Simulation summary

According to HSE06@PBE, a 2D sheet of 3R-moly disulfide (R3m) (2L) has a calculated bandgap energy of 1.77 eV.

According to DFT-PBE, an InAlP2(100) slab (Pmn2_1) (4.0 Å thick film) has a calculated bandgap energy of 2.13 eV. Experiment gives In0.5Al0.5P (zincblende random alloy, F-43m) a smallest direct gap of 2.6 eV (film, low-temperature optical absorption).

According to DFT (r2SCAN), Mg2CdZnS4 (Pm) has a calculated bandgap energy of 2.95 eV.

At the PBE+D4 level, Ga2NP (Pmn2_1) shows a calculated bandgap energy of 0.00 eV.